Crystal & Symmetry & experiment & Theory & Atomic volume [Å³ per atom] \\
\hline
Ba₂NpVS₆ & No. 12 & - & r2SCAN meta-GGA & 24.4 \\
Ti2TaMo & F-43m & - & r2SCAN meta-GGA & 16.9 \\
Fr₃Sn₂Br₉ & No. 164 & - & r2SCAN+rVV10 & 36.1 \\
Li₃Ta₃TeO₁₂ & No. 1 & - & r2SCAN meta-GGA & 10.9 \\
La₂IrSn₂ & No. 12 & - & r2SCAN meta-GGA & 27.3 \\
LiZrPdTl & No. 216 & - & r2SCAN meta-GGA & 17.5 \\
Sc₂MgAg₆ & No. 12 & - & r2SCAN meta-GGA & 18.4 \\
PbSmCuSe₃ & No. 63 & - & r2SCAN+rVV10 & 24.5 \\
LaMgSn & No. 139 & - & r2SCAN meta-GGA & 29.0 \\
Na₃PtH₄ & No. 63 & - & r2SCAN meta-GGA & 14.2 \\
Hf₃Ni₂Cu₄ & No. 189 & - & r2SCAN meta-GGA & 14.6 \\
FrBaTaS4 & P21/m & - & r2SCAN+rVV10 & 32.3 \\
Co₂NiAl₉ & No. 71 & - & r2SCAN meta-GGA & 14.2 \\
MgZn₁₂ & No. 139 & - & r2SCAN meta-GGA & 15.0 \\
C20H17GeN & P-1 & - & r2SCAN+rVV10 & 9.9 \\
Cs₄Rb₂Zn₂O₅ & No. 8 & - & r2SCAN meta-GGA & 24.4 \\
KAmW2O8 & C2/m & - & r2SCAN meta-GGA & 13.9 \\
CaLa₂Y₂ & No. 166 & - & r2SCAN meta-GGA & 37.3 \\
MnHfN2 & I41/amd & - & r2SCAN meta-GGA & 11.3 \\
Rb3Ca2Cl2F5 & I4/mmm & - & r2SCAN meta-GGA & 21.5 \\
WRhPt₄ & No. 47 & - & r2SCAN meta-GGA & 15.0 \\
Y₂Pt₃CuGa₄ & No. 115 & - & r2SCAN meta-GGA & 18.1 \\
Sc₆CuC₄ & No. 63 & - & r2SCAN meta-GGA & 15.0 \\
orthorhombic PdSi & - & volume = 14.51 Å³/atom (diffraction) & r2SCAN meta-GGA & 14.8 \\
HfNi8 & I4/mmm & - & r2SCAN meta-GGA & 11.5 \\
L12 PuPd₃ & - & volume = 17.17 Å³/atom (diffraction) & r2SCAN meta-GGA & 17.7 \\
AgTaWO₆ & No. 163 & - & r2SCAN meta-GGA & 13.2 \\
Sc₆RhAs₂ & No. 189 & - & r2SCAN meta-GGA & 20.2 \\
Na₂MgHf₂S₆ & No. 12 & - & r2SCAN meta-GGA & 21.7 \\
MgGaBi₂ & No. 123 & - & r2SCAN+rVV10 & 25.8 \\
MnPt9In2 & P4/mmm & - & r2SCAN meta-GGA & 15.8 \\
CsRb₂Tl₃F₆ & No. 12 & - & r2SCAN meta-GGA & 22.9 \\